Computed values

Calculations on InBiO₄ in Cmmm (-0.75% biaxial strain parallel to (001)) with HSE yield a computed energy gap of 1.00 eV. With MACE-MPA-0 (machine-learned potential), we obtain for Sc4PdNi2Cu in R-3m (+1% biaxial strain in the (10-10) plane, other dimensions held) an energy relative to the unstrained structure of 2.289 meV atom⁻¹ and an average in-plane normal stress (+ tensile, − compressive) of 2.117 GPa. Calculations on CaInSeS in R3m with r2SCAN+SOC yield a heat of formation of -1.33 eV/atom. Calculations on Mg2Sn2SSe3 in Pmm2 with MN15-L yield a computed direct band gap of 0.986 eV. With DD-r2SCANH, we obtain for In₄SiGe₃O₁₄ in P1 a computed energy gap of 5.47 eV. Calculations on SrAg₂Se₂ in P3̄m1 with B3LYP yield a computed energy gap of 1.84 eV. With r2SCAN-L, we obtain for Ir₃Pb₂Al in P4/mmm (in the Ir₃Ga₂Al lattice) an average DOS within approximately ±0.2 eV of the Fermi level of 0.781 states/eV per atom. With r²SCAN, we obtain for Ga₃Al₂P₃Sb₂ in Imm2 (-3% biaxial strain parallel to (001)) a lowest Γ-point phonon frequency excluding acoustic modes (imaginary reported as negative) of 49.07 cm⁻¹. With HSE12s, we obtain for HfTiGe in Ima2 an average DOS within approximately ±0.4 eV of the Fermi level of 0.389 states/eV per atom, a modulus of rigidity (Hill average) of 98.40 GPa, a VRH Young's modulus of 240.7 GPa, a highest phonon frequency at q = 0 for the cell used in the calculation of 297.3 cm⁻¹, an alloy formation enthalpy from the I4/mcm parent compounds Hf₂Ge and Ti₂Ge of 35.66 meV atom⁻¹ and an isotropic Poisson ratio (VRH) of 0.223. Calculations on ZrAl2B6 in R-3m with PET-OMAD-S (machine-learned potential) yield a polycrystalline shear wave velocity of 5.776 km/s and an elastic-constant Debye temperature T_D of 907.0 K. Calculations on NaAgGa₂O₄ in R3̄m ((1,1) superlattice) with r²SCAN yield a median optical excitation energy of 6.270 eV. With DFT-LDA, we obtain for Cs₂NaRhCl₆ in Fm3̄m a volume per atom of 24.7 Å3/atom. With r2SCAN+D4, we obtain for AuS2I in C2221 (remark: without LO-TO splitting) a highest optical phonon frequency at Γ of 623 cm⁻¹. Calculations on Ti2Sn3S7Se3 in P3m1 with SCAN+rVV10 yield a hole eff. mass (directional harmonic avg.) of 0.242 m_e. With r²SCAN, we obtain for CsAlC₂S₆ in R3̄ a cell parameter a of 5.786 Å, a c-axis lattice parameter of 25.38 Å, a mass per unit volume of 2.548 g/cm3 and an average nearest-neighbor distance of 1.966 Å. With GGA-PBEsol, we obtain for InAlPSb in R3m (+1.2% [11̄00] uniaxial strain) an energy relative to the unstrained structure of 0.620 meV atom⁻¹ and a tension-positive uniaxial stress of 0.764 GPa. Measurements on Li (Im-3m) find a = 3.491 Å and a density of 0.534 g/cm³ (bc cubic, 293 K). With GGA-PBEsol, we obtain for body-centered cubic metallic lithium a cell parameter a of 3.435 Å, a mass per unit volume of 0.569 g/cm3, an average nearest-neighbor distance of 2.975 Å and a mean separation ⟨d⟩ between lithium and its 8 closest neighbors of 2.975 Å. Calculations on CdIn₂SiO₆ in R3̄ with HSE yield a computed direct band gap of 3.105 eV. Calculations on HfGeAs in P4/nmm with r²SCAN yield a phonon-induced electrical resistivity parallel to the basal plane at room temperature of 14.83 μΩ-cm, a phonon contribution to the c-axis resistivity at room temperature of 81.33 μΩ-cm, an electron-phonon coupling strength λ of 0.533 and an electron mean free path (EMFP) at room temperature of 8.443 nm. Calculations on Ba₂Al₃Ag in R3̄m with SevenNet-l3i5 (machine-learned potential) (remark: without LO-TO splitting) yield a highest optical phonon frequency at Γ of 188 cm⁻¹. Calculations on ScIrCu in Cmcm with HSE yield a lowest Γ-point phonon frequency excluding acoustic modes (imaginary reported as negative) of 88.25 cm⁻¹. Calculations on LaYV₂O₈ in I4̄m2 with HSE yield an electron effective mass of 1.09 m_e. Calculations on Lu₃As₂S in P3̄m1 (in the Sc₃As₂S lattice) with GGA-PBEsol yield an intrinsic resistivity at 300 K of 14.7 μΩ-cm. Calculations on LaAu₂AgGa₂ in P3̄m1 with MACE-MPA-0 (machine-learned potential) yield an elastic stiffness coefficient c44 of 22.21 GPa, an isotropic Poisson ratio (VRH) of 0.353, a longitudinal wave speed c_L in a polycrystal of 3.332 km/s, a polycrystalline shear wave velocity of 1.586 km/s and an elastic-constant Debye temperature T_D of 192.8 K. With GGA-PBEsol, we obtain for W2TiMoSi4 in Pm an intrinsic resistivity at 300 K of 68.3 μΩ-cm. Calculations on YTiAg₄ in Cmmm with PET-OMat-S (machine-learned potential) yield a modulus of rigidity (Hill average) of 24.81 GPa, a VRH Young's modulus of 67.65 GPa, an isotropic Poisson ratio (VRH) of 0.363, a longitudinal wave speed c_L in a polycrystal of 3.783 km/s, a polycrystalline shear wave velocity of 1.752 km/s and an elastic-constant Debye temperature T_D of 218.4 K. Calculations on Sn3TeSe5 in R3 (-0.75% biaxial strain in the (0001) plane) with DD-r2SCANH yield a computed direct band gap of 1.252 eV. With MACE-MPA-0 (machine-learned potential), we obtain for YZr₂Al₆ in P6/mmm an elastic stiffness coefficient c44 of 88.63 GPa, an isotropic Poisson ratio (VRH) of 0.197, a longitudinal wave speed c_L in a polycrystal of 6.673 km/s, a polycrystalline shear wave velocity of 4.099 km/s and an elastic-constant Debye temperature T_D of 507.7 K. Calculations on NaLi₃ZrSe₄ in P4̄3m with GGA-PBEsol yield an elastic stiffness coefficient c44 of 3.84 GPa, an isotropic Poisson ratio (VRH) of 0.353, a longitudinal wave speed c_L in a polycrystal of 3.079 km/s, a polycrystalline shear wave velocity of 1.466 km/s and an elastic-constant Debye temperature T_D of 163.3 K. Measurements on CdTe (F-43m) at ambient pressure find a volume of 34.01 Å³/atom (diffraction). Calculations on wurtzite cadmium(II) telluride (under 4 GPa pressure) with HSE yield a volume per atom of 32.5 Å3/atom. With GGA-PBEsol, we obtain for Cu5AuAs2 in I4/mmm a hole eff. mass (directional harmonic avg.) of 0.543 m_e and a highest phonon frequency at q = 0 for the cell used in the calculation of 344.1 cm⁻¹. Calculations on MgSc₂Pt₂ in Immm with revTPSS yield a heat of formation of -0.91 eV/atom.